DFT results

According to mBEEF, monoclinic TiCoNi2Si2 in P2_1/m has a density of states within about 0.4 eV of the Fermi level of 0.625 states/eV per atom.
At the DFT (LDA) level, cubic Zr4Bi3 in I-43d shows a density of states within about 0.4 eV of the Fermi level of 0.826 states/eV per atom.
At the DFT (r2SCAN) level, monoclinic La4PdPSe2 in P2/m shows a density of states within about 0.4 eV of the Fermi level of 0.675 states/eV per atom, a shear modulus (Hill average) of 27.89 GPa, a Young's modulus (Hill average) of 73.73 GPa, a Poisson's ratio (Hill average) of 0.322, a longitudinal speed of sound in a polycrystal of 4.128 km/s and a transverse speed of sound in a polycrystal of 2.116 km/s.
At the HISS level, Hf_Ta in cubic Ta3Sn in Pm-3n (site fraction 1/24) shows a density of states within about 0.4 eV of the Fermi level of 0.714 states/eV per atom.
According to HISS, trigonal Ta5Mo in P-3m1 has a density of states within about 0.4 eV of the Fermi level of 0.810 states/eV per atom.
According to DFT-PBEsol, tetragonal IrCu8 in I4/mmm has a density of states within about 0.4 eV of the Fermi level of 0.507 states/eV per atom.
At the hybrid DFT (HSE06) level, Sn_As (8-fold site) in tetragonal YbCuAs2 in P4/nmm (site fraction 1/16) shows a density of states within about 0.4 eV of the Fermi level of 0.468 states/eV per atom.
According to SOGGA11, fct CoPt has a density of states within about 0.4 eV of the Fermi level of 1.286 states/eV per atom, a spin polarisation near the Fermi level of -58.48 % and a largest spin moment on one atom of 1.911 μB. Experimentally, it has an ordered moment of 1.7 μB (for Co, on a powder).
At the DFT-PBEsol level, SrZn3Ga2 in P6/mmm shows a density of states within about 0.4 eV of the Fermi level of 0.344 states/eV per atom.
At the DFT (r2SCAN) level, neutral C_i in tetragonal Hf3TiIr12 in P4/mmm (32-atom host supercell) shows a density of states within about 0.4 eV of the Fermi level of 0.526 states/eV per atom.
According to DFT-PBEsol, monoclinic Co3Ge2 in C2/m has a density of states within about 0.4 eV of the Fermi level of 0.662 states/eV per atom.
According to DFT (r2SCAN), tetragonal Cd2Sc3Ag in P4/mmm has a density of states within about 0.4 eV of the Fermi level of 0.867 states/eV per atom, a shear modulus (Hill average) of 38.10 GPa, a Young's modulus (Hill average) of 98.26 GPa, an elastic constant C11 of 108.6 GPa, an elastic constant C12 of 59.21 GPa and an elastic constant C13 of 66.62 GPa.
According to HISS, neutral C_i in trigonal Ta2Nb3C2N3 in P3m1 (40-atom host supercell) has a density of states within about 0.4 eV of the Fermi level of 0.217 states/eV per atom.
At the DFT (LDA) level, Sc_Ti (12-fold site) in triclinic Ti5Co2 in P-1 (site fraction 1/20) shows a density of states within about 0.4 eV of the Fermi level of 1.114 states/eV per atom.
According to DFT (r2SCAN), W3PN2 in R32 has a density of states within about 0.4 eV of the Fermi level of 0.534 states/eV per atom and a highest zone-centre vibration of the computed cell of 508.6 cm⁻¹.
At the HSE03 level, Sc3RuAl2 in P4/mmm shows a density of states within about 0.4 eV of the Fermi level of 0.303 states/eV per atom.
At the optB88-vdW level, Zr_Ir in fcc iridium in Fm-3m (site fraction 1/27) shows a density of states within about 0.4 eV of the Fermi level of 0.914 states/eV per atom.
According to TM, a neutral Sc vacancy (5-fold site) in Sc5Se4 in I4/m (27-atom cell) has a density of states within about 0.4 eV of the Fermi level of 0.816 states/eV per atom.
According to DFT (LDA), Si_Al (site 3 of 4) in monoclinic Ru5Rh2Al7 in P2/m (site fraction 1/14) has a density of states within about 0.4 eV of the Fermi level of 0.565 states/eV per atom.
At the r2SCAN+SOC level, Si substituting for Ga (site 1 of 3) in Sr2Cu3Ga4Ge in P-4m2 (12.5% Si) shows a density of states within about 0.4 eV of the Fermi level of 0.370 states/eV per atom.
At the r2SCAN+SOC level, trigonal Zr5Te6 in P-3m1 shows a density of states within about 0.4 eV of the Fermi level of 0.558 states/eV per atom.
According to r2SCAN+SOC, Ca2Rh3CuSb4 in C222 has a density of states within about 0.4 eV of the Fermi level of 0.506 states/eV per atom.
At the r2SCAN+SOC level, neutral V_As (site 3 of 4) in triclinic Zr7As4 in P-1 (44-atom host supercell) shows a density of states within about 0.4 eV of the Fermi level of 0.678 states/eV per atom.
At the DFT (r2SCAN) level, Hg_Au (next to 2 Au, 2 In and 6 Ni) in monoclinic Ni2Au2In in C2/c (site fraction 1/12) shows a density of states within about 0.4 eV of the Fermi level of 0.601 states/eV per atom.